Calculated properties

Crystal & Space group & observed & Theory & Debye temperature from elastic wave velocities [K] \\
\hline
monoclinic Cu$_2$GaO$_4$Sc & C2/m & - & DFT (PBEsol) & 446.6 \\
bcc Fe & - & Debye temperature = 477 K (calorimetric, limit T to 0 K) & DFT (PBEsol) & 526.1 \\
orthorhombic As$_3$In$_4$Sb & Amm2 & - & PET-MAD-S 1.6+D3(BJ) (machine-learned potential) & 212.4 \\
monoclinic Al$_6$As$_2$P$_3$Sb & Cm & - & MACE-MPA-0+D3(BJ) (machine-learned potential) & 407.1 \\
rhombohedral GaN$_2$Y & R$\bar{3}$m & - & DFT (PBEsol) & 392.4 \\
δ′-NNb & - & NNb (hexagonal epsilon-NNb, P63/mmc): Debye temperature = 738 K (ceramic, 300 K, from elastic constants, ultrasonic interferometry) & DFT (r2SCAN) & 693.8 \\
monoclinic Ge$_3$N$_8$Si$_3$ & C2 & - & PET-MAD-S 1.6 (machine-learned potential) & 804.6 \\
w-AlN & - & Debye temperature = 1150 K (298 K) & revPBE+D3(BJ) & 935.7 \\
Zr4S7Se & R3m & - & DFT (PBE) & 298.3 \\